Formula; Symmetry; Case; measured; Method; Remark; Work function [eV]
cubic Cu(221) surface; Fm-3m; off-cut from (111), not reconstructed; Cu (Fm-3m): work function = 4.7 eV (photoelectric); r2SCAN+rVV10 on rescaled PBEsol geometries; not checked against measurements; 4.62
cubic NiAl(111) surface; Pm-3m; outer planes as cut: Ni/Al/Ni/Al at depths of 0.0/0.8/1.7/2.5 Å; NiAl (CsCl structure (B2), Pm-3m): work function = 4.81 eV ((110) face, photoemission low-energy cutoff); RPBE//rev-vdW-DF2; not checked against measurements; 4.25